- NbRu3Al2 in Cmmm: BEEF-vdW formation energy -0.65 eV/atom
- Hf2GaC in R-3m, +0.75% uniaxial strain along [11-20]: SevenNet-l3i5 (machine-learned potential) lowest optical phonon at the zone centre (negative if imaginary) 103.5 cm⁻¹
- BaPt3B2 in P6/mmm: DFT-PBEsol volume 14.8 Å³/atom
- Mg2PdAg in Fm-3m: MACE-MPA-0 (machine-learned potential) formation energy -0.49 eV/atom
- Fe2Co in Cmmm: LDA (VWN) magnetic moment 2.25 μB/atom
- WRuN2 in P3m1: DFT-PBEsol density 11.65 g/cm³, mean distance to the nearest neighbour 2.004 Å, lattice constant a 2.837 Å, lattice constant c 6.398 Å, mean distance from the Ru site to its 4 nearest neighbours 1.991 Å
- TiO3 in R-3c, on the lattice of IrO3: DFT-r2SCAN (remark: doubtful) magnetic moment 0.50 μB/atom
- Lu2Ga2SiGe3O14 in C2/m: PBEsol0 calculated band gap 4.16 eV
- NiAgTe in P4/nmm: DFT-HSE06 bulk modulus 85 GPa
- Y2RuFeZn in Imm2: HSEsol calculated band gap 0.00 eV
- Zr3CuPtNiAl3 in P-6: SCAN+rVV10 (remark: doubtful: it includes the strain energy of another functional's geometry) formation energy -0.89 eV/atom
- BNbO4 in I41/amd: DFT-PBEsol volume 8.8 Å³/atom [measured: volume = 8.81 Å³/atom (diffraction)]